Computed values

compound; symmetry; system; method; remark; magnetic moment [μB per atom]; experiment
VHfS2Se2; -; sheet; hybrid DFT (HSE06); -; 0.20; -
Li4MoFe3P4; Amm2; biaxial ε_∥ = -2%, (100) plane; DFT-LDA; -; 0.18; -
CoFe; P21/m; -; DFT-LDA; -; 2.22; CoFe (Pm-3m): saturation moment per atom 2.5 μB (0 K)
FeMnB2; I-4m2; -; DFT (PBEsol); -; 0.73; FeMnB2 (alloy, Pnma): saturation moment per atom 0.6816 μB (magnetometry)
Mn2AlB2 MAB phase; Cmmm; spins ferromagnetic; DFT-LDA; -; 0.12; -
Ba2HfRuO6; P4/mmm; +1.6% biaxial strain in the (001) plane, other dimensions held; HSE03; "not the ground state; doubtful: the k-mesh, or the interpolation on it, may be too coarse"; 0.21; -
CoAuSn4; C2/m; -; rev-vdW-DF2; -; 0.09; -
CuNdO2; I41/amd; -; PBE+D3(BJ)+U; -; 0.74; -
MgMn6Sn6; P6/mmm; biaxial ε_∥ = +2%, (0001) plane; DFT (PBEsol); -; 1.02; -
SnGeRhVTe6; -; sheet, +4.8% biaxial strain in its plane; DFT (r2SCAN); -; 0.20; -
Rb2MnSe2; Ibam; -; AM05; -; 1.00; -
PtFe; P4/mmm; lattice parameters set to MnFe values; LDA (VWN); -; 0.00; unstrained Fe0.5Pt0.5 (alloy, Fm-3m): saturation moment per atom 1.48 μB (4.2 K, magnetization)
MoPF; P-6m2; -; r2SCAN+rVV10; -; 0.10; -
NaCrSe2; C2/m; at 2 GPa; DFT (PBE); not the ground state; 0.00; NaCrSe2 (R-3m) at ambient pressure: saturation moment per atom 0.75 μB (single crystal, in a saturating field, 2 K, SQUID magnetometry)
NiPSe3; R3; -; r2SCAN+rVV10; -; 0.00; -
MnFe3; P4/mmm; -; DFT (r2SCAN); -; 1.89; -
CoFe3B2; Fmm2; -; optB86b-vdW; -; 1.04; -
CoNi; P63/mmc; -; DFT (r2SCAN); -; 1.24; CoNi (Fm-3m): saturation moment per atom 1.2 μB (extrapolated to 0 K and infinite field, magnetic induction)
CrNiP; Pnma; -; DFT (PBE); -; 0.86; net moment 0.272 μB/atom (with 9.7% by weight of a second CrNiP phase, at 4.2 K, from an Arrott plot of magnetisation, on a polycrystal)
SrRuO3; I4/mcm; -; DFT (r2SCAN); -; 0.40; SrRuO3 (GdFeO3-type orthorhombic perovskite, Pnma): saturation moment per atom 0.32 μB (approximate)
Nb2TiVSe8; C2/m; -; HSEsol; -; 0.21; -
Co2Cr2O7; Fdd2; -; PBE+U; -; 0.00; -
MgFeBO4; Pnma; -; DFT (r2SCAN); -; 0.00; -
Co3Cu3Cd2N2; P-4m2; -; DFT (PBE); -; 0.22; -